Computed values

At the rSCAN level, CuNi [Cmmm] shows a theoretical energy gap of 0.00 eV.
In the lab, unstrained SiO2 (P42/mnm) shows an optical gap of 8.75 eV (single crystal, 290 K, optical absorption threshold). At the HSE06@PBE level, alpha-cristobalite SiO2 [P41212] (+1.2% biaxial strain in the (001) plane) shows a theoretical min. direct gap of 7.265 eV.